1. SiP2O7 (No. 176): derived from HSE06, and from the study of self-trapping (r²SCAN+rVV10, with the carrier's self-interaction removed), with any spin-orbit correction computed band gap, with any spin-orbit shift, less the depth of the self-trapped hole's level 5.94 eV
2. ZrBr (No. 166): r²SCAN+rVV10 elongation of the equilibrium shape 1, flatness of the equilibrium shape 6.01, share of the equilibrium shape on its main form of face 74 %, mean surface energy of the equilibrium shape 0.35 J/m², formation energy of a 5 nm particle -1.069 eV per atom, sphericity of the equilibrium shape 0.58
3. Bi4Ga4CdS (No. 160): DFT-r2SCAN bulk modulus 45 GPa
4. ZnBeO2 (I-42d): a hybrid's calculation of manganese's light (HSE06 ΔSCF on r²SCAN+U's structure, scaled to measurement) energy of Mn²⁺'s emission 2.204 eV
5. γ-Mg2GeO4: r²SCAN+U volume 10.0 Å³/atom; vs experiment: volume = 10.01 Å³/atom (diffraction)
6. Pd5Sn2 (Ibam), compare: mixture: PBEsol against the same mixture relaxed again energy in PBEsol above the mixture of its competing phases 32 meV per atom
7. ZrPbO4 (No. 13): DFT-r2SCAN electron self-trapping energy 0.23 eV, depth of the self-trapped electron's level 1.18 eV, self-trapping energy of an electron on a metal or metalloid 0.23 eV
8. BiSb3Te6 (R3m), Ti on Sb's site: the study of a defect in HSE06 (with r²SCAN+rVV10's lattice and size correction) defect's donor level by HSE06, below the conduction-band bottom 0.51 eV, defect's deepest level by HSE06, from the nearer band edge 0.04 eV
9. Sr2AsBr (R-3m): DFT-r2SCAN computed band gap 1.79 eV
10. Zr15SiO32 (No. 1): DFT-HSE06 computed band gap 5.44 eV
11. Ba3CoIr2O9 (P63/mmc), (10-10) surface: RPBE adsorption energy of O by RPBE 1.716 eV, adsorption energy of OOH by RPBE 3.50 eV, adsorption energy of O less that of OOH by RPBE -1.79 eV
12. SrBaLi2H6 (No. 123): DFT-HSE06 volume 11.8 Å³/atom
13. In3Ni2Sr3 (No. 12), (100) surface: DFT-r2SCAN (remark: on the first side of (100), O next to Sr, H to In and Sr) barrier to splitting adsorbed H2O in r2SCAN 0.29 eV, transition-state energy for splitting H2O in r2SCAN -0.511 eV
14. Rh4Fe3Ge (No. 229): DFT-r2SCAN shear modulus 66 GPa, Young's modulus 181 GPa
15. Ga2Cu2TeSe3 (No. 5): DFT-r2SCAN bulk modulus 65 GPa
16. InPbLiO4 (No. 74): r²SCAN+rVV10 net magnetic moment 0.00 μB/atom